Calculated properties

When Y₂ScInN₄ (I4/mmm) is calculated with PET-OMAD-S (machine-learned potential), the V/N is 13.2 Å³ per atom.

When NbCo₅ (Cmmm) is calculated with SevenNet-0 (machine-learned potential) (remark: doubtful: it relaxed to a cell whose proportions differ from the given one's by over 8%), the V/N is 11.7 Å³ per atom.

When MgBeSn₂P₂As₂ (P1) is calculated with HSE06 hybrid DFT, the V/N is 23.4 Å³ per atom.

When CsK2BiF6 (R3) is calculated with DFT (PBEsol), the V/N is 21.8 Å³ per atom.

When zinc monoselenide (uniaxial strain ε = -0.5% along [110]) is calculated with SCAN, the V/N is 22.3 Å³ per atom. As measured, unstrained ZnSe (F-43m) has a volume of 22.55 Å³/atom (diffraction).

We ran HSE06 hybrid DFT on LaCu₂InO₄ (P3̄m1) ((0001)-plane biaxial strain: +3%) and found that its V/N is 16.6 Å³ per atom.

When europium digermanide (I4/mmm) is calculated with HSE06 hybrid DFT, the V/N is 27.6 Å³ per atom.

When D022 TaNi3 (I4/mmm) (-1.2% biaxial strain in the (001) plane) is calculated with r2SCAN meta-GGA, the V/N is 11.9 Å³ per atom. As measured, unstrained TaNi3 (I4/mmm) has a volume of 12.26 Å³/atom (diffraction).

When AlSiP (P3m1) is calculated with DFT (PBEsol), the V/N is 20.4 Å³ per atom.

When ZnGa₂SiO₆ (P3̄m1) is calculated with r2SCAN+D3(BJ)-ATM, the V/N is 10.6 Å³ per atom.

When Ag3Ga (P-6m2) is calculated with DFT (PBEsol), the V/N is 16.5 Å³ per atom.

We ran PET-OMat-S (machine-learned potential) on CaAg3Si (I4mm) and found that its V/N is 21.2 Å³ per atom.

We ran DFT-LDA on ordered CdSe₀.₄Te₀.₆ (R3m) and found that its V/N is 30.2 Å³ per atom.

We ran HSE06 hybrid DFT on SrZrPd₂ (P4/mmm) ((001)-plane biaxial strain: -0.5%) and found that its V/N is 22.0 Å³ per atom.

We ran PET-OMat-S (machine-learned potential) on Cs₂NiF₅ (P4/mmm) (uniaxial strain ε = -3.6% along [001]) and found that its V/N is 21.6 Å³ per atom.

When Mg2Hg2SSe3 (P3m1) is calculated with r2SCAN meta-GGA, the V/N is 27.0 Å³ per atom.

When Sr₂AuP (R3̄m) is calculated with MACE-MPA-0 (machine-learned potential), the V/N is 31.7 Å³ per atom.

When CaAuAg (Imma) is calculated with MACE-MPA-0 (machine-learned potential), the V/N is 22.2 Å³ per atom.

We ran DFT (PBEsol) on Y₂Sc₂Se₃S (Pm) and found that its V/N is 20.8 Å³ per atom.

We ran DFT (PBEsol) on BaAg2S2 (I4/mmm) and found that its V/N is 21.6 Å³ per atom. Experimentally, BaAg2S2 (P-3m1) has a volume of 23.97 Å³/atom (diffraction).

When BeHgCdSe₃ (Imm2) is calculated with SevenNet-0 (machine-learned potential), the V/N is 25.3 Å³ per atom.

When 4H-carborundum ((0001)-plane biaxial strain: -3.6%) is calculated with SCAN+rVV10 (remark: doubtful: the cell isn't fully relaxed), the V/N is 9.6 Å³ per atom. Experimentally, unstrained SiC (R3m) has a volume of 10.35 Å³/atom (diffraction).

We ran MS1 on CoIn₂ (P4/mmm) and found that its V/N is 19.0 Å³ per atom. In experiments on CoIn2 (Fddd), the volume is 18.46 Å³/atom (diffraction).

When wurtzite cadmium(II) telluride (uniaxial strain ε = -1% along [0001]) is calculated with DFT-LDA, the V/N is 32.8 Å³ per atom. In experiments on unstrained CdTe (F-43m), the volume is 34.01 Å³/atom (diffraction).